DFT results

We ran HSE06 with spin-orbit coupling on LiMoS2 (space group P-1) and found that its minimum direct gap minus fundamental gap from HSE06 with spin-orbit coupling is 0.02 eV and its SOC-induced band gap narrowing (HSE06) is 0.03 eV.

We ran DFT (PBEsol) on tetragonal H2 Li1 Pd2 (space group #139) and found that its magnetization M is 0.00 Bohr magnetons per atom.

We ran r2SCAN meta-GGA on tetragonal Bi1 N2 Th2 (space group #139) and found that its cell volume per atom is 23.4 Å³/atom. In the lab, Bi1 N2 Th2 (I4/mmm) shows a volume of 22.62 Å³/atom (diffraction).

When rhombohedral As1 B1 Hg6 O7 (space group #146) is calculated with r2SCAN meta-GGA, the magnetization M is 0.00 Bohr magnetons per atom.